DFT (PBEsol) run on Ru2IrAg (Pmm2), -1% biaxial strain in the (001) plane finished: volume per atom = 14.2 Å^3/atom
DFT (PBE) run on In5AlN6 (P3m1, #156), (0001) biaxial strain, ε = -1.5% finished: volume per atom = 14.8 Å^3/atom
PBE+D3(BJ) run on ordered BiSbS1.5Te1.5 (R3m, #160), (001) biaxial strain, ε = +1% finished: calculated min. direct gap = 0.362 eV
optB88-vdW run on CaPbTe2 (P4/mmm, #123), (001) biaxial strain, ε = +0.8% finished: strain energy E_s = 1.377 meV per atom, half-trace of the in-plane stress tensor (compression negative) = 0.786 GPa
GFN1-xTB (tight binding) run on ordered AlP0.25As0.5Sb0.25 (Pmm2, #25), -1% uniaxial strain parallel to [001] finished: strain energy E_s = 0.340 meV per atom, uniaxial stress σ (positive in tension) = -0.479 GPa
DFT-LDA run on Mg5Al3 (C2, #5) finished: lattice parameter a = 5.981 Å, unit cell dimension b = 8.617 Å, lattice parameter c = 6.645 Å, theoretical density = 2.185 g cm⁻³, nearest-neighbor distance averaged over all atoms = 2.941 Å, lattice angle β of the conventional cell = 116.0 degrees
DFT (PBEsol) run on ordered Hf0.75Zr0.25O2 (P-42m, #111), (001) biaxial strain, ε = -3.6% finished: strain perpendicular to the (001) plane = 1.933 %
HSEsol run on GaSe (gallium monoselenide), 2D sheet, uniaxial ε = +1.6% along the shortest lattice translation finished: CBM depth below vacuum = 3.55 eV
PBE+D3(BJ) run on CaMgNH (I4_1md, #109), biaxially strained by +1.5% in the (100) plane, cell otherwise fixed finished: strain energy E_s = 2.871 meV per atom, half-trace of the in-plane stress tensor (compression negative) = 2.430 GPa
DFT (PBE) run on ordered Cd0.25Zn0.75Se0.125S0.625Te0.25 (Cmm2, #35) (remark: doubtful) finished: hole effective mass (harmonic mean over directions) = 0.262 m_0
HSE06@PBE run on gamma-tellurium(IV) oxide, (001) biaxial strain, ε = -0.75% finished: calculated energy band gap = 4.07 eV; vs measured: unstrained TeO2 (α, P41212): optical gap = 3.75 eV
WC run on AlGa3P4 (P-43m), -2.4% biaxial strain in the (001) plane finished: electron band mass = 0.31 m_0
DFT (PBEsol) run on TaP (tantalum monophosphide) (P-6m2, #187) finished: formation energy = -1.01 eV/atom
DFT (PBEsol) run on Si7Ge3Sn4 (R3m, #160) finished: lattice parameter a = 4.075 Å, lattice parameter c = 70.93 Å, theoretical density = 4.343 g cm⁻³, nearest-neighbor distance averaged over all atoms = 2.467 Å, shortest Ge nearest-neighbour distance = 2.394 Å, maximum first-shell bond length around germanium = 2.560 Å
PET-MAD-S 1.6 (machine-learned potential) run on zinc-blende gallium(III) antimonide (F-43m, #216) finished: volume per atom = 28.9 Å^3/atom
DFT-LDA run on stannite-type copper iron tin selenide, (001) biaxial strain, ε = +1.5% finished: average DOS within approximately ±0.4 eV of the Fermi level = 0.487 states/eV per atom, largest on-site spin moment = 2.889 μ_B
DFT (PBEsol) run on ZnB2CSi (Pmn2_1, #31), +2.4% uniaxial strain parallel to [100] finished: average DOS within approximately ±0.2 eV of the Fermi level = 0.111 states/eV per atom, strain energy E_s = 5.586 meV per atom, uniaxial stress σ (positive in tension) = 5.932 GPa
DFT (PBE) run on GaAl2As3 (P3m1, #156), (0001) biaxial strain, ε = +2.4% finished: volume per atom = 24.5 Å^3/atom
DFT (PBEsol) run on CsGeI3 (cesium triiodogermanate) (R3m, #160) finished: electron band mass = 0.23 m_0
DFT (PBEsol) run on fluorite-type PtIn2 finished: volume per atom = 21.6 Å^3/atom; vs measured: volume = 21.48 Å³/atom (diffraction)
DFT (PBE) run on Sr2RuZrO6 (I4/m, #87) finished: average DOS within approximately ±0.2 eV of the Fermi level = 0.272 states/eV per atom, DOS spin polarization near E_F = -98.78 %, largest on-site spin moment = 1.409 μ_B
DFT (PBEsol) run on Co3PtSi4 (R3, #146) finished: formation energy = -0.60 eV/atom
DFT (PBE) run on MgCuO2 (Amm2, #38) finished: average DOS within approximately ±0.4 eV of the Fermi level = 0.420 states/eV per atom, DOS spin polarization near E_F = -10.74 %, largest on-site spin moment = 0.409 μ_B
DFT (PBE) run on ordered W0.5Mo0.5O2 (P-6m2, #187) finished: calculated min. direct gap = 1.254 eV